Computed values

## hexagonal GaTe
PBE+D3(BJ) results
V/N: 30.0 Å³/atom
measured: GaTe (C2/m): volume = 29.94 Å³/atom (diffraction)

## Cd2Si2P3I3 in Cm, No. 8
rev-vdW-DF2 results
V/N: 25.0 Å³/atom

## diamond-cubic Ge
GFN1-xTB (tight binding) results
V/N: 24.4 Å³/atom
measured: volume = 22.63 Å³/atom (diffraction)

## Cu2InGaO4 (copper indium gallium oxide) in C2/m, No. 12, ε_[001] = -1%, uniaxial
PBEsol results
V/N: 12.2 Å³/atom